Calculated properties

B1 HoSb
functional: LDA
D(E) averaged from about 0.2 eV below to about 0.2 eV above E$_{F}$: 7.067 states/eV per atom
average Fermi velocity: 0.286 10⁵ m/s
spin polarisation near the Fermi level: -97.90 %
maximum local spin moment: 3.860 μ_B
measured: ordered moment 9.3 μB (powder, for Ho, neutron diffraction)

FeCSe$_{3}$ (space group R$\bar{3}$c)
functional: GGA-PBEsol
D(E) averaged from about 0.2 eV below to about 0.2 eV above E$_{F}$: 0.488 states/eV per atom
spin polarisation near the Fermi level: 4.88 %
maximum local spin moment: 1.381 μ_B

barium bismuth niobium oxide (Ba$_{2}$BiNbO$_{6}$) (space group P4/mmm), 16 GPa
functional: r²SCAN
remark: doubtful
D(E) averaged from about 0.2 eV below to about 0.2 eV above E$_{F}$: 0.133 states/eV per atom

tantalum carbide (TaC) (space group R3m)
functional: MS2
D(E) averaged from about 0.2 eV below to about 0.2 eV above E$_{F}$: 0.428 states/eV per atom

C49 ZrSi$_{2}$, +1.2% (001) biaxial strain
functional: GGA-PBE
D(E) averaged from about 0.2 eV below to about 0.2 eV above E$_{F}$: 0.252 states/eV per atom
total energy per atom referenced to zero strain: 3.724 meV/atom
average in-plane stress (σ$_{xx}$ + σ$_{yy}$)/2 (tensile > 0): 2.864 GPa

face-centered cubic Ni
functional: LDA
D(E) averaged from about 0.2 eV below to about 0.2 eV above E$_{F}$: 1.653 states/eV per atom
average Fermi velocity: 2.835 10⁵ m/s
spin polarisation near the Fermi level: -78.30 %
VRH shear modulus G: 111.8 GPa
Young's modulus (Voigt–Reuss–Hill average): 292.0 GPa
C11: 343.2 GPa
measured: shear modulus 76 GPa (fcc), Young's modulus 214 GPa (cold drawn), C11 250.8 GPa (fcc, single crystal, 300 K, adiabatic)

WC-type NbN (space group P$\bar{6}$m2), 12 GPa
functional: AM05
D(E) averaged from about 0.2 eV below to about 0.2 eV above E$_{F}$: 0.119 states/eV per atom
direction-averaged ω$_{p}$: 1.800 eV
ħω_p,c: 1.600 eV
ρ$_{0λ}$ averaged over transport directions: 51.82 10⁻¹⁶ Ω m²
bulk resistivity × MFP, basal plane: 47.53 10⁻¹⁶ Ω m²
(ρλ)_c: 63.24 10⁻¹⁶ Ω m²
measured: NbN (Fm-3m): plasma energy 7.17 eV (film, 295 K, Drude-Lorentz fit to published optical spectra), plasma energy 8.89 eV (film, Drude-Lorentz fit to a published dielectric function)

gallium aluminum antimonide (GaAl$_{3}$Sb$_{4}$) (space group Pmm2), 4 GPa
functional: LAK
remark: doubtful: the k-mesh, or the interpolation on it, may be too coarse
D(E) averaged from about 0.2 eV below to about 0.2 eV above E$_{F}$: 0.434 states/eV per atom

hafnium titanium boride (HfTiB$_{2}$) (space group P2$_{1}$/m), -0.5% (001) biaxial strain
functional: GGA-PBE
D(E) averaged from about 0.2 eV below to about 0.2 eV above E$_{F}$: 0.505 states/eV per atom
total energy per atom referenced to zero strain: 1.015 meV/atom
average in-plane stress (σ$_{xx}$ + σ$_{yy}$)/2 (tensile > 0): -2.278 GPa

tantalum vanadium sulfide (TaVS$_{5}$) (space group Pm)
functional: GGA-PBE
D(E) averaged from about 0.2 eV below to about 0.2 eV above E$_{F}$: 0.478 states/eV per atom

calcium carbide (CaC$_{6}$) (space group Pm$\bar{3}$m)
functional: LDA
D(E) averaged from about 0.2 eV below to about 0.2 eV above E$_{F}$: 0.526 states/eV per atom

Ir-Cu compound IrCu$_{2}$ (space group P$\bar{3}$m1)
functional: LDA
D(E) averaged from about 0.2 eV below to about 0.2 eV above E$_{F}$: 0.707 states/eV per atom